Simulation summary

Compound & Space group & observed & Functional & Result \\
\hline
zinc-blende InSb & F-43m & a = 6.478 Å & HSEsol & lattice constant a 6.475 Å \\
orthorhombic VMg₂BiO₆ & Pnma & - & BLYP & lattice constant a 12.650 Å; lattice constant b 5.554 Å; lattice constant c 8.045 Å \\